Calculated properties

Fe3TlCd2 [P4/mmm] / r2SCAN / volume: 16.8 Å^3/atom
MnFe2Si [Fm-3m], -1.5% biaxial strain in the (001) plane / MS-B86bl / volume: 10.7 Å^3/atom [lab value: unstrained MnFe2Si (Fm-3m): volume = 10.92 Å³/atom (diffraction)]
C4H6N4O3Se2 [P-1] / CHGNet 0.3.0+D3(BJ) (machine-learned potential) / volume: 10.6 Å^3/atom
kesterite CdCu2GeSe4 [I-4] / HSE06 / volume: 23.5 Å^3/atom
Pb3Mg3SSe5 [P3m1] / PBEsol / volume: 23.8 Å^3/atom
Mo2IrCo [P4/mmm] / MACE-MPA-0 (machine-learned potential) / volume: 14.0 Å^3/atom
HfTiVN4 [Cmc21] / HISS / volume: 9.8 Å^3/atom
Al3B3Sb4As2 [P3m1], -0.8% (0001) biaxial strain / PET-OMAD-S (machine-learned potential) / volume: 21.1 Å^3/atom